Experimentally, InN (P63mc) has a volume of 15.39 Å³/atom (diffraction). At the PBE+D3(BJ) level, InN shows a mean atomic volume of 16.2 Å^3/atom.
According to DFT (PBEsol), BaPb (space group Cmcm) (+1.6% biaxial strain in the (001) plane, other dimensions held) has an average nearest-neighbor distance ⟨dNN⟩ of 3.398 angstrom, a minimum first-shell distance around Pb of 3.118 angstrom and a longest center-to-vertex distance in the Pb coordination polyhedron of 3.118 angstrom.
According to rev-vdW-DF2, ZrSSe (space group P3m1, #156) has a C33 of 40.17 GPa, a C44 of 11.64 GPa and a Hill-averaged Poisson ratio of 0.216.
According to SevenNet-l3i5 (machine-learned potential), HfTi2N3 (space group P-3m1) has a mean atomic volume of 10.3 Å^3/atom.
According to r2SCAN+rVV10, PtNi3Al4 (space group P4/mmm, #123) has an electronic density of states near the Fermi level (within about 0.2 eV) of 0.379 states/eV per atom.
According to PET-MAD-S 1.6 (machine-learned potential), TaVP2 (space group Pmm2) (remark: without LO-TO splitting) has a highest-frequency Γ mode without LO–TO splitting of 394 cm⁻¹.
According to r2SCAN+rVV10, HfSeS (space group P-3m1, #164) (under biaxial strain of +3% in the (0001) plane) has an average electron effective mass of 0.61 m₀.
According to PBE+D3(BJ), AlGa7P8 (space group P-6m2) has a ρ of 3.365 g/cm^3, an average nearest-neighbor distance ⟨dNN⟩ of 2.250 angstrom, a cell parameter a of 7.800 angstrom, a c of 7.144 angstrom and a mean bond length between the Ga site and its 3 nearest neighbours of 2.251 angstrom.